formula  space group  case  theory  remark  V/N [Å3/atom]  expt.
HfTaN  Cmmm  -  GGA-PBEsol  -  14.1  -
InCo$_{2}$Cr  Fm-3m, #225  -  GGA-PBEsol  -  12.7  -
SrBa$_{3}$  P-6m2, #187  -  HSE  -  65.3  -
Fe$_{4}$Y$_{2}$Si$_{3}$Ge  Amm2, #38  -2.4% isotropic strain within the (001) plane  r²SCAN  -  14.6  -
TiNi3Zn2  P4/mmm  -  DFT-LDA  -  11.5  -
HgGaSeI  P3m1  -  PBEsol+D4  -  27.9  -
CuAu$_{5}$  P-62m, #189  -  EAM (force field)  -  16.2  -
GaAl2P2As  P3m1  +1% uniaxial strain along [11-20]  PET-OMAD-S (machine-learned potential)  -  21.2  -
RhMo$_{2}$Nb$_{2}$Ta  I4mm, #107  pressurized to 16 GPa  GGA-PBEsol  -  15.2  -
cobalt distannide (CoSn$_{2}$)  I4/mcm, #140  -  r2SCAN+rVV10  -  17.8  volume = 18.42 Å³/atom (diffraction)
MgGeBi$_{2}$  I-42d, #122  -  MACE-MPA-0 (machine-learned potential)  -  35.3  -
GaCdBa  P6$_{3}$/mmc, #194  -  GGA-PBEsol  -  29.0  -
AlSbSiS  P3m1, #156  -  r2SCAN+rVV10  -  25.6  -
Sb4SeTe5  C2/m  -  SevenNet-0+D3(BJ) (machine-learned potential)  -  30.6  -
full-Heusler Ru$_{2}$TiGe  -  -  GGA-PBEsol  -  13.6  -
Al$_{9}$NbTaMo  Fmm2, #42  -  MACE-MPA-0 (machine-learned potential)  -  15.2  -
zinc-blende CdS  F-43m  +1% biaxial strain in the (111) plane  r²SCAN  -  25.7  unstrained CdS (F-43m): volume = 24.81 Å³/atom (diffraction)
HgAg$_{2}$SiS$_{2}$Te$_{2}$  Fmm2, #42  -  r²SCAN  -  27.3  -
Ba3SrAg4Se6  Cm  -  r²SCAN  -  27.9  -
Ga$_{6}$InN$_{4}$Sb$_{3}$  Cm, #8  -  r²SCAN  -  18.2  -
AlGa$_{3}$P$_{2}$Sb$_{2}$  Cmm2, #35  [001] axis strained uniaxially by +3%  GGA-PBEsol  -  24.5  -
P2Se3  P-3m1  -  r2SCAN+D3(BJ)  -  21.0  -
CrCo$_{2}$S$_{4}$  P-42m, #111  -  r2SCAN+rVV10  doubtful  19.4  -
ZnCd$_{5}$Se$_{4}$Te$_{2}$  Cm, #8  -  HSE  -  30.0  -